Nb4Ga2C (Fd-3m, #227), (111) facet / the study of adsorption in HSE06+D4 (starting from r2SCAN's structures) / ΔE_O* (HSE06+D4) -2.85 eV
V7Ga (I4/mmm, #139) / DFT (r2SCAN) / crystal elongation from the Wulff construction 1 / equilibrium morphology flatness 1.08 / surface energy weighted by Wulff facet area fractions 2.32 J/m2 / energy of formation for a particle 5 nanometres in size 0.142 eV/atom / ECS sphericity 0.96 / {001} Wulff area fraction 17.1 %
Ta5Rh (C2/m, #12) / DFT (r2SCAN) / modulus of rigidity 87 GPa / elastic modulus (E) 231 GPa
Tb3NS3 (Pnma, #62) / r2SCAN+D4 / K0 75 GPa
Hf3BN2 (Immm), interstitial Mg / DFT (r2SCAN) / insertion voltage for a single Mg atom -3.58 V / relaxation volume of one Mg interstitial 22.0 Å³ / change in the cell's net magnetic moment due to a single magnesium interstitial 0.00 Bohr magnetons
Zr5OsIr2 (Amm2, #38) / DFT (r2SCAN) / magnetic moment 0.00 μB per atom
Fe3Pt13 (Amm2, #38) / DFT (r2SCAN) / modulus of rigidity 69 GPa / elastic modulus (E) 189 GPa
In3Al5O12 (Ia-3d), element: O, temperature: 1500, vacancies: 2 / PET-MAD corrected by r2SCAN, by classical dynamics / log₁₀ D*(O) (value or upper bound, 1500 K, 2% O vacancies, MD with a DFT-corrected MLIP) -6.79 cm²/s / log σ_ion (or upper bound) for O from DFT-corrected MLIP MD at T = 1500 K and 2% O-site vacancy concentration -1.02 S/cm / Ea for O diffusion (2% O-site vacancies, DFT-corrected MLIP-MD) 0.73 eV
dinickel nitride (P4/mmm, #123), (210) facet, spin-unpolarized / DFT (r2SCAN) / surface energy 1.36 J/m2
Ruddlesden-Popper Ca3Ti2O7, gap: HSE06, wavelength: 589, thickness: 500 / r2SCAN with independent particles and HSE06's gap, where absorption reaches 1 per μm (remark: by direct transitions alone, 0.14 eV above the indirect gap) / photon energy at which the absorption coefficient reaches 1 μm⁻¹ 4.23 eV
Mg2GaSbO6 (R3, #146) / DFT (r2SCAN) / formation energy per atom -2.29 eV/atom
Ca3Al2Si3O12 (Ia-3d, #230) / DFT (r2SCAN) / volume 10.4 A^3/atom [lab value: volume = 10.40 Å³/atom (diffraction)]
SrYAgS3 (C2/m, #12) / DFT (r2SCAN) / magnetic moment 0.00 μB per atom
CrAu4 (I4/m, #87), (121) facet / DFT (r2SCAN) / surface energy 1.02 J/m2
4H-SiC (P63mc), Cl on Si's site / the study of a defect in HSE06 (with r2SCAN's lattice and size correction) / donor ionisation energy EC − ED calculated with HSE06 2.06 eV / defect acceptor charge transition level (CTL) relative to EV from the HSE06 hybrid functional 1.95 eV / ionisation energy of the defect's deepest level with respect to the nearer band edge (HSE06) 1.19 eV
YbRhSn (P-62m, #189) / r2SCAN+rVV10 / formation energy per atom -0.84 eV/atom
MgTe (F-43m) / r2SCAN+rVV10 / surface energy weighted by Wulff facet area fractions 0.47 J/m2 / relative area of the most exposed facet family in the Wulff construction 99 % / equilibrium morphology flatness 1 / crystal elongation from the Wulff construction 1 / ECS sphericity 0.91 / energy of formation for a particle 5 nanometres in size -0.899 eV/atom
TiCo2B4 (Immm, #71) / DFT (r2SCAN) / mass density 6.18 g/cm³ / formation energy ΔEcp relative to the most competing phases 60 meV/atom / cohesion energy 6.11 eV/atom / DOS at the Fermi level 0.35 per eV per atom
Nb2WMo2 (Cmcm, #63) / DFT (r2SCAN) / mass density 11.28 g/cm³ / formation energy ΔEcp relative to the most competing phases 23 meV/atom / cohesion energy 6.51 eV/atom / DOS at the Fermi level 0.52 per eV per atom
Ca3AlAs3 (Pnma, #62) / DFT (r2SCAN) / electronic contribution to the dielectric constant from r2SCAN 8.44
langasite-type Ba3Zn3(TeO6)(PO4)2 / derived from HSE06, and from the study of self-trapping (r2SCAN+rVV10, with the carrier's self-interaction removed), with any spin-orbit correction / calculated conduction band minimum relative to the small hole polaron level, with any spin-orbit correction to Eg 3.36 eV
SrCuZn(PO4)2 (P-1, #2) / hybrid DFT (HSE06) / calculated minimum direct energy gap 4.27 eV
anti-CdI2-type tantalum hemicarbide, (01-13) facet / DFT (PBEsol) / electron work function 4.12 eV
Zr4Zn3 (P6/mmm, #191), (10-10) facet / DFT (r2SCAN) / surface energy 1.76 J/m2
DyNiRh (Imma, #74) / DFT (r2SCAN) / K0 152 GPa
Hf3AlN (Cmcm, #63), (130) facet / RPBE / H adsorption energy (RPBE) -1.04 eV
Ag2Cd2SnSe5 (C2/m, #12) / r2SCAN+rVV10 / magnetic moment 0.00 μB per atom
SmFe2Co2B (Cmm2, #35) / DFT (r2SCAN) / formation energy per atom -0.18 eV/atom
Ba2Cu2Cd2S5 (C2/m) / hybrid DFT (HSE06) / calculated band gap 2.27 eV [lab value: band gap = 2.21 eV (UV-vis diffuse reflectance)]
MgAg2Cd2 (C2/m, #12), (201) facet / DFT (r2SCAN) / surface energy 0.88 J/m2
CaMg8Zn15S24 (P1, #1), (010) facet / DFT (r2SCAN) / surface energy 0.46 J/m2
MgZr2O5 (Cmcm, #63) / the study of doping limits (r2SCAN, against HSE06's band edges) / EC − EF at the n-type doping limit 0.56 eV / p-type pinning level E_pin − E_VBM 2.28 eV